Benchmark for C12H24Br2N6S3Zn (R3)

Volume: calculated: r²SCAN+rVV10 10.75 Å³/atom | expt.: 11.27 Å³/atom (296 K, diffraction)